DFT results

## HoCrO4 (I41/amd)
HSE06 results
volume: 12.9 Å³ per atom
experiment: volume 13.21 Å³/atom (diffraction)

## Ca4ZrN4 (P-1)
r2SCAN results
volume: 17.0 Å³ per atom